cubic BaZrO3 (Pm-3m) was studied in DFT (LDA), where its calculated band gap equals 3.17 eV. In the lab, BaZrO3 (Pm-3m) shows a band gap of 5.02 eV (powder, diffuse reflectance).

Within DFT (PBE), Ge2 Hf1 N4 (#160) is found to have a calculated band gap of 1.02 eV.

the (010) C1 Hf4 N1 surface (#65) (15.2 Å film) was studied in DFT (PBE), where its calculated band gap equals 0.00 eV.

Li2AgAuO2 (Fmmm) was studied in DFT (PBE), where its calculated band gap equals 1.40 eV.

Within DFT (PBEsol), a (010) film of PtNiSi2 (about 11 Å thick (on the ordered crystal's own axes)) is found to have a calculated band gap of 0.00 eV.

Within DFT (PBEsol), Mg2 O3 Zn1 (#164) is found to have a calculated band gap of 3.25 eV.

Within rev-vdW-DF2, Mo3 S8 W1 (#25) is found to have a calculated band gap of 0.84 eV.

Within HSEsol, Li2 N2 Pb1 Sr1 (#69) is found to have a calculated band gap of 0.00 eV.

Within GLLB-SC, a (110)-oriented surface of cadmium telluride (CdTe) (11.7 Å film) is found to have a calculated band gap of 2.17 eV. Measurements on bulk CdTe (F-43m) find a band gap of 1.44 eV (298 K).

A nanosheet of 1T-tin(IV) selenide (#164) (4 layers) was studied in RPBE, where its calculated band gap equals 0.64 eV. When bulk SnSe2 (CdI2 type, P-3m1) is measured, the band gap is 1.03 eV (single crystal, 77 K, indirect, forbidden transitions, phonon energy ignored, optical absorption edge).

sodium bismuth sulfide (NaBiS₂) (#166) was studied in hybrid DFT (HSE06), where its calculated band gap equals 2.12 eV. In experiments on NaBiS2 (alloy, Fm-3m), the band gap is 1.4 eV (nanostructure, optical absorption).

Within PBE0, Hf1 O6 Pb2 Ti1 (#38) is found to have a calculated band gap of 4.08 eV.

the (001) tetragonal gamma-lithium aluminum oxide surface (7.8 Å film) was studied in hybrid DFT (HSE06), where its calculated band gap equals 5.40 eV.

CdO (F-43m) was studied in DFT (r2SCAN) (remark: doubtful: so small a gap may close between the k-points), where its calculated band gap equals 0.03 eV. Measurements on CdO (phase not stated) find an optical gap of 2.1 eV (table mostly from optical gaps).

Within hybrid DFT (HSE06), zinc blende SiGe (#216) is found to have a calculated band gap of 1.12 eV. Experiment gives Si0.5Ge0.5 (alloy, amorphous) an optical gap of 1.43 eV (film, hydrogenated a-Si,Ge:H, about 50 at.% Ge, magnetron sputtered, Tauc plot).

The (110) surface of zinc-blende GaAs (F-43m) (18.3 Å film) was studied in HSE06@PBE, where its calculated band gap equals 1.24 eV. When bulk GaAs (F-43m) is measured, the band gap is 1.43 eV (bulk).